Calculated properties

Crystal & Symmetry & Functional & Cell volume per atom [Å³ per atom] & measured \\
\hline
cubic perovskite CaRuO$_{3}$ & - & CHGNet 0.3.0 (machine-learned potential) & 12.2 & CaRuO3 (Pnma): volume = 11.29 Å³/atom (diffraction) \\
LiPdAl$_{2}$ & Fm-3m & PET-OMAD-S (machine-learned potential) & 13.8 & volume = 13.81 Å³/atom (diffraction) \\
LiZrNbCu & Pmm2 & LDA & 15.4 & - \\
Ca$_{2}$PdO$_{3}$ & Immm & LDA & 12.5 & - \\